First-principles data

Calculations on CoRu3Ni2Si3 (I-4m2, #119) with PET-OMat-S (machine-learned potential) yield a formation energy of 0.04 eV/atom.
With r2SCAN, we obtain for antifluorite dilithium telluride a computed band gap of 2.91 eV.
Calculations on CsCl-type RuTi with PBE+SOC yield a computed band gap of 0.00 eV. Experiment gives it a band gap of 0 eV (B2, a metal, no gap).
Calculations on Ca2TiCrO6 (P4/mmm, #123) with PBE yield a volume of 11.3 Å³/atom.
Calculations on GaB2N2P (P3m1, #156) (12 GPa) with PBEsol yield a computed band gap of 0.42 eV.
With HSE06, we obtain for ordered Ge0.875Sn0.125 (P3m1, #156) (+2% (0001) biaxial strain) (remark: doubtful: the step to a band edge, which was taken from another method's bands, may not hold here) a computed band gap of 0.00 eV. Measurements on Ge0.875Sn0.125 (alloy, Fd-3m) find a band gap of 0.49 eV (film, 4 K, photoluminescence peak).
With PBEsol, we obtain for LiAuCo2O4 (C2/m, #12) a volume of 10.3 Å³/atom.
With r2SCAN, we obtain for Cd3Se2Te (P-3m1, #164) a density of states within about 0.2 eV of the Fermi level of 0.164 states/eV per atom.
With PET-MAD-S 1.6 (machine-learned potential), we obtain for NaSrP (P-62m, #189) (-0.5% (0001) biaxial strain) (remark: without LO-TO splitting) a highest zone-center phonon of 255 cm-1.
Calculations on Ge2CO2 (I-4m2, #119) (+1% (001) biaxial strain) with LDA yield a computed band gap of 1.40 eV.
Calculations on Mg2SO (P4/mmm, #123) with vdW-DF-C09 yield a formation energy of -1.98 eV/atom.
Calculations on aluminium hydride (R-3c, #167) with PET-OMat-S (machine-learned potential) yield a volume of 8.7 Å³/atom. Experiment gives AlH3 (Pnnm) a volume of 9.52 Å³/atom (293 K, diffraction).
With PBE, we obtain for Nb4CN3 (Pm-3m, #221) a density of states within about 0.2 eV of the Fermi level of 0.500 states/eV per atom.
With PBE, we obtain for In2NiAg2Cu7 (Pmm2, #25) a density of states within about 0.4 eV of the Fermi level of 0.364 states/eV per atom.
Calculations on CaCeZr2O7 (Imma, #74) with MACE-MPA-0 (machine-learned potential) (remark: without LO-TO splitting) yield a highest zone-center phonon of 742 cm-1.
With PBEsol, we obtain for cubic perovskite PbSnO3 (Pm-3m) a density of 9.173 g/cm³, a mean distance to the nearest neighbour of 2.206 Å, a lattice constant a of 4.075 Å and a mean distance from the Sn site to its 6 nearest neighbours of 2.038 Å. In the lab, PbSnO3 (phase not stated) shows a density of 8.1 g/cm³.
Calculations on Co3Al2GeO8 (Imm2, #44) with PBEsol yield a longest distance from Ge to its first shell of neighbours of 1.851 Å.
Calculations on MnPtSb (F-43m) with WC+SOC yield a density of states within about 0.2 eV of the Fermi level of 0.269 states/eV per atom, a mean Fermi velocity of 7.526 10⁵ m/s and a largest spin moment on one atom of 3.788 μB. As measured, MnPtSb (F-43m) has an ordered moment of 4.02 μB (half-Heusler, for Mn, spin moment only, XMCD sum rules).
Calculations on B2 LiMg (Pm-3m, #221) with PBE+D3(BJ) yield an elastic constant C44 of 32.39 GPa, a Poisson's ratio (Hill average) of 0.229, a longitudinal speed of sound in a polycrystal of 6.349 km/s, a transverse speed of sound in a polycrystal of 3.765 km/s and an elastic Debye temperature of 467.5 K.
With PBE+D3(BJ), we obtain for cubic Cs3Sb (Fm-3m) (+1.6% biaxial strain in the (110) plane) a volume of 49.9 Å³/atom.
Calculations on cubic BZO (-1.6% uniaxial strain parallel to [110]) with PBEsol yield a mean electronic relative permittivity of 4.946. In the lab, unstrained BaZrO3 (Pm-3m) shows an electronic permittivity of 4.
With PBE+D3(BJ), we obtain for WSSe (P-3m1, #164) (+0.75% uniaxial strain parallel to [11-20]) a mean transverse strain of -0.130 %.
With revPBE+D3(BJ), we obtain for AuAlO2 (R-3m, #166) a volume of 10.9 Å³/atom.
Calculations on sodium tetrathioarsenate (I-43m, #217) with HSE06@PBE yield a computed smallest direct gap of 2.695 eV.